First-principles data

lithium bismuthide (#194) / PET-OMAD-S (machine-learned potential) / volume 20.6 Å³/atom
BaMg2Bi2 (#164), -1.5% (0001) biaxial strain / PBE+D3(BJ) / volume 32.7 Å³/atom; vs experimental value: unstrained BaMg2Bi2 (P-3m1): volume = 33.63 Å³/atom (diffraction)
Zr2CB (#123) / MACE-MPA-0 (machine-learned potential) / volume 14.0 Å³/atom
Ca2CoO3F (#67) / PBE+U / volume 12.6 Å³/atom
NiCdO4 (#74), at p = 9 GPa / PET-OMat-S (machine-learned potential) (remark: doubtful: it relaxed to a cell whose proportions differ from the given one's by over 8%) / volume 12.5 Å³/atom
InGa3O6 (#8), at p = 6 GPa / GFN1-xTB (tight binding) / volume 11.7 Å³/atom
Fe3AlB (Pm-3m) / DFT-PBEsol / volume 10.8 Å³/atom
LaCrO3 (P63/mmc) / SevenNet-0 (machine-learned potential) / volume 14.6 Å³/atom; vs experimental value: LaCrO3 (Pnma): volume = 11.77 Å³/atom (diffraction)